Calculated properties

LDA predicts that Si3C (C2/m, #12) (-1.5% equibiaxial strain in (001)) has a volume of 14.3 Å³ per atom.
r²SCAN gives HgZnSi2P4 (I-4, #82) a lowest zone-centre optic mode frequency (negative when imaginary) of 69.61 1/cm, an average κ_L at 300 K of 9.109 W/mK, a phonon thermal conductivity perpendicular to the c-axis at 300 K of 9.429 W/mK, a c-axis lattice thermal conductivity at 300 K of 8.469 W/mK and a directionally averaged lattice thermal conductivity at 300 K without isotope scattering of 9.300 W/mK.
WC predicts that Sc2AgC (R-3m, #166) has a DOS near E_F (about ±0.2 eV) of 0.907 states/eV per atom and an avg. Fermi velocity v_F of 2.763 10⁵ m/s.
TM predicts that magnesium telluride (R3m, #160) has a theoretical band gap of 2.83 eV. Experimentally, MgTe (F-43m) has a band gap of 3.6 eV.
PET-MAD-S 1.6 (machine-learned potential) predicts that Nb3MoRu2 (Cmmm, #65) has a Hill-averaged shear modulus G_H of 91.01 GPa, a Young's modulus (Voigt–Reuss–Hill average) of 235.4 GPa, a Poisson's ratio (Voigt–Reuss–Hill average) of 0.293, a longitudinal sound velocity v_l (polycrystalline) of 5.615 km/s, a v_t (polycrystal) of 3.036 km/s and a θ_D from elastic constants of 398.9 K.
PET-MAD-S 1.6 (machine-learned potential) gives thallium hexafluoroarsenate (R-3m, #166) a volume of 15.7 Å³ per atom.
PET-OMat-S (machine-learned potential) gives Cd2OTe (I-42d) (remark: without LO-TO splitting) a top zone-centre optical mode of 376 1/cm.
PET-MAD-S 1.6+D3(BJ) (machine-learned potential) gives Cd3ZnSTe3 (P3m1) (remark: without LO-TO splitting) a top zone-centre optical mode of 273 1/cm.